Computed values

Task: estimate the r2SCAN+rVV10 result for C2 N4 Zr1 (P4/nbm, no. 125).
Answer: energy of formation -0.5 eV/atom

Q: What does r²SCAN give for Ga1 Ir4 Mn7 (I-4m2, no. 119)?
A: The largest atomic moment is 3.81 μB, the magnetisation is 0.28 T, the size of the spin polarisation at Fermi level is 19 % and the lead of parallel spins over the best other order is -394 meV per magnetic atom.

Task: estimate the r²SCAN result for ZnTa2N4 (I-42d).
Answer: energy of formation -1.0 eV/atom

Task: estimate the r2SCAN+rVV10 result for Sb4 Sr3 Y2 (P1, no. 1).
Answer: energy of formation -1.3 eV/atom

Task: estimate the r²SCAN result for Bi1 F6 K1 Tl1(100) surface (Pc, no. 7) (remark: may be polar).
Answer: surface energy 0.8 J/m2

Task: estimate the r²SCAN result for Al1 Co4 Fe2 Ge1 (R-3m, no. 166).
Answer: energy of formation -0.3 eV/atom

Task: estimate the r2SCAN+rVV10 result for Fe1 Hf1 N1 S2 (I4/mmm, no. 139).
Answer: volume 16 Å³/atom

Q: What does r²SCAN give for the (111) surface of WRuSi (Pnma)?
A: The work function is 4.7 eV.

Task: estimate the r²SCAN result for barium dimolybdate (BaMo<sub>2</sub>O<sub>7</sub>) (P-1, no. 2) (no spin).
Answer: density 4.84 g/cm³ and cohesive energy 5.78 eV/atom

Task: estimate the r2SCAN+U result for Fe3 Mg1 O4 (P2/m, no. 10).
Answer: energy of formation -1.8 eV/atom

Task: estimate the r²SCAN result for C3 Cr2 Y2(201) surface (C2/m, no. 12).
Answer: work function 3.2 eV

Task: estimate the PET-MAD, harmonic, on a structure that the potential relaxed and DFT didn't result for In1 Te2 (Pmma, no. 51).
Answer: lowest optical phonon at Γ (negative if imaginary) by a learned potential 12 cm⁻¹, highest phonon at Γ without the LO shift by a learned potential 194 cm⁻¹, lowest phonon among the waves that double the cell (negative if imaginary) by a learned potential 7 cm⁻¹, most imaginary phonon (negative, or 0 if there is none) by a learned potential 0 cm⁻¹, top of the phonon spectrum by a learned potential 194 cm⁻¹ and mean phonon frequency by a learned potential 99 cm⁻¹

Q: What does r²SCAN give for Ga2 O3 Zr1 (P2<sub>1</sub>/c, no. 14)?
A: The density is 5.24 g/cm³, the energy above competing phases is 103 meV/atom, the cohesive energy is 5.67 eV/atom and the states at Fermi level is 0.05 per eV per atom.

Q: What does the RPA on formation and cohesion (on r2SCAN's orbitals) give for As1 S2 (P2<sub>1</sub>, no. 4)?
A: The cohesive energy by the RPA is 2.91 eV per atom and the formation energy by the RPA is -0.15 eV per atom.

Q: What does r²SCAN give for Ba1 Hf1 La3 O12 Sc1 Y2 (P2<sub>1</sub>, no. 4)?
A: The net moment is 0.0 μB/atom.

Task: estimate the r²SCAN result for AlPO4 (P42/mnm).
Answer: electronic permittivity 1.91, lowest optical vibration at Γ -82 cm⁻¹ and highest vibration at Γ, with the longitudinal shift 1292 cm⁻¹
Experimentally, AlPO4 (P3221) has an electronic permittivity of 2.35 (along c, optical value quoted from Weber's handbook).

Q: What does r2SCAN+rVV10 give for Ag2 Cu1 O4 Sb1 (P-1, no. 2)?
A: The density is 7.13 g/cm³, the energy above competing phases is 110 meV/atom, the cohesive energy is 3.92 eV/atom and the states at Fermi level is 0.17 per eV per atom.

Task: estimate the PBEsol+DMFT at 600 K with a fixed double counting result for Ti2Mn2FeSn (P-3m1) (double counting: fixed, bands: pbesol, kelvin: 600).
Answer: magnetic ions' share of the states at the poorer edge of the gap by DMFT, taken as 0 if there is no gap or a wide band sets it 0.00 %

Q: What does r2SCAN+rVV10 give for S1 Se1 Zr1 (P2/m, no. 10)?
A: The density is 4.60 g/cm³, the energy above competing phases is 3 meV/atom and the cohesive energy is 5.58 eV/atom.

Q: What does r²SCAN give for Fe6 Ir3 Ni1(11-23) surface (R3m, no. 160)?
A: The surface energy is 2.5 J/m2.

Q: What does r2SCAN+rVV10 give for Ge1 Nb1 Te4 Ti1 (P1, no. 1)?
A: The volume is 26 Å³/atom.

Task: estimate the r2SCAN+rVV10 result for WAsO4 (P-1).
Answer: density 5.98 g/cm³, energy above competing phases 42 meV/atom, cohesive energy 5.68 eV/atom and states at Fermi level 0.06 per eV per atom

Q: What does r²SCAN give for Ti2FeNi3ZnSn (R3m)?
A: The largest atomic moment is 2.02 μB, the magnetisation is 0.00 T, the size of the spin polarisation at Fermi level is 0.00 % and the lead of parallel spins over the best other order is -33 meV per magnetic atom.

Q: What does r²SCAN give for H1 Li3 O5 W1(01-1) surface (P-1, no. 2)?
A: The surface energy is 0.5 J/m2.